Simulation summary

Within r2SCAN meta-GGA, BiScTe3 (space group R3m, #160) is found to have an atomic volume of 33.1 Å³/atom.
Experiment gives Rh2CoSb (I4/mmm) a saturation moment per atom of 0.65 μB (tetragonal D0_22 Heusler, single crystal, 2 K, magnetometry). tetragonal Rh2CoSb was studied in DFT (PBEsol), where its net magnetization equals 0.50 μB/atom.
Within HSE06 hybrid DFT, In4Ga2P5As (space group P3m1, #156) (+1.5% uniaxial strain along [1-100]) is found to have an a of 4.134 Å, a cell length c of 20.09 Å, a mass density of 4.672 g cm⁻³, a mean nearest-neighbour distance of 2.482 Å, a shortest Ga–neighbor distance in the first coordination shell of 2.365 Å and a first-shell Ga bond distance (max.) of 2.493 Å.
Within DFT (PBEsol), LaYSn2Sb2O12 (space group P31m, #157) is found to have a harmonic average of the effective mass of holes over crystal directions of 2.959 m₀.
InNbO4 (space group P2/c) (+1.5% uniaxial strain along [010], other dimensions held) was studied in PET-OMat-S (machine-learned potential), where its strain-induced change in total energy equals 1.905 meV per atom and its uniaxial stress σ (positive in tension) equals 3.159 GPa.
CsTmO2 (space group R-3m) was studied in MACE-MPA-0 (machine-learned potential), where its elastic stiffness c44 equals 28.56 GPa, its polycrystalline Poisson's ratio ν (Hill average) equals 0.261, its longitudinal sound velocity vl (polycrystalline) equals 4.346 km s⁻¹, its vt (polycrystal) equals 2.473 km s⁻¹ and its Debye characteristic temperature from elastic data equals 310.5 K.
Within DFT-LDA, Co10CuNi (space group Cm, #8) is found to have a N(E) within ~0.4 eV of EF of 1.110 states/eV per atom, a spin polarization near the Fermi level of -34.60 % and a highest spin moment of any atom of 1.552 Bohr magnetons.
Within HSE06 hybrid DFT, LaLuSe3 (space group Pnma) is found to have a theoretical band gap Eg of 2.77 eV.
Within DFT (PBEsol), La3Ru2Sn3 (space group C2/m, #12) is found to have a frequency of the lowest Γ-point optical mode (negative values denote imaginary frequencies) of 42.26 cm-1.
Within DFT-LDA, Hf2Pt2SSe7 (space group P3m1, #156) (remark: doubtful: it includes the strain energy of another functional's geometry) is found to have a ΔEf of -0.90 eV/atom.
Experimentally, TaRu (P4/mmm) at ambient pressure has a volume of 15.37 Å³/atom (diffraction). TaRu (space group P4/mmm, #123) (at 4 GPa) was studied in MACE-MPA-0 (machine-learned potential), where its atomic volume equals 15.7 Å³/atom.
Mn2CoGe (space group F-43m, #216) (at 4 GPa) was studied in PBEsol+DMFT, where its largest persistent d-electron local moment in the paramagnet equals 2.931 Bohr magnetons and its maximum equal-time d-shell moment equals 3.222 Bohr magnetons.